Task: estimate the r2SCAN+rVV10 result for TlGeTe2 (P21/c).
Answer: bulk elastic modulus 19 GPa

Q: What does r2SCAN give for Zr8Al4C11 (#166)?
A: The bulk elastic modulus is 212 GPa.

Task: estimate the r2SCAN result for MgZn4O5 (P3m1).
Answer: bulk elastic modulus 145 GPa

Q: What does r2SCAN give for Pd5Au7 (C2/m)?
A: The bulk elastic modulus is 167 GPa.

Task: estimate the r2SCAN+rVV10 result for Cd4Mn5SbTe8 (#119).
Answer: bulk elastic modulus 42 GPa

Q: What does r2SCAN+U+rVV10 give for AlMoF6 (#155)?
A: The bulk elastic modulus is 48 GPa.

Experiment gives CaTiO3 (GdFeO3-type perovskite, Pnma) a bulk modulus of 171 GPa (isothermal, from high-pressure compression).
Q: What does r2SCAN give for cubic CaTiO3?
A: The bulk elastic modulus is 195 GPa.

Task: estimate the r2SCAN result for ordered Sn0.5Ge0.5Se (#160).
Answer: bulk elastic modulus 30 GPa

Q: What does r2SCAN+D4 give for Zr3Te4Se2 (#12)?
A: The bulk elastic modulus is 24 GPa.

Q: What does r2SCAN+rVV10 give for wurtzite Ge0.5Si0.5 (#186)?
A: The bulk elastic modulus is 86 GPa.

Experiment gives GeTe (rhombohedral, R3m) a bulk modulus of 38.7 GPa (ceramic, 300 K, derived from ultrasonic sound velocities).
Task: estimate the r2SCAN+rVV10 result for gamma-GeTe.
Answer: bulk elastic modulus 28 GPa

Task: estimate the r2SCAN+rVV10 result for BiSbAs2 (#160).
Answer: bulk elastic modulus 45 GPa

Q: What does PBEsol give for PaAuSn (#194)?
A: The bulk elastic modulus is 118 GPa.

Q: What does r2SCAN+rVV10 give for NaAgIn2Se4 (R-3m)?
A: The bulk elastic modulus is 56 GPa.

Task: estimate the r2SCAN+rVV10 result for ordered CuSe0.5S0.5 (#115).
Answer: bulk elastic modulus 89 GPa

When ZnAs2 (P21/c) is measured, the bulk modulus is 56 GPa.
Q: What does r2SCAN give for ZnAs2 (#33)?
A: The bulk elastic modulus is 61 GPa.

Q: What does r2SCAN+rVV10 give for MgGa2Al4SiN8 (Pm)?
A: The bulk elastic modulus is 202 GPa.

Q: What does r2SCAN+rVV10 give for 3R-AgScO2?
A: The bulk elastic modulus is 141 GPa.

Q: What does r2SCAN give for Ti10O13N3 (Cm)?
A: The bulk elastic modulus is 180 GPa.

Q: What does r2SCAN+rVV10 give for Cu3HfTe3I (#160)?
A: The bulk elastic modulus is 31 GPa.

Task: estimate the r2SCAN result for ordered Ba0.8Sr0.2O (#87).
Answer: bulk elastic modulus 78 GPa

Q: What does r2SCAN give for Nb6AuIn (#200)?
A: The bulk elastic modulus is 178 GPa.

Q: What does r2SCAN give for Ba2PbGe2 (P4/mbm)?
A: The bulk elastic modulus is 35 GPa.

Q: What does r2SCAN+U give for Lu2Mo2O7 (#88)?
A: The bulk elastic modulus is 201 GPa.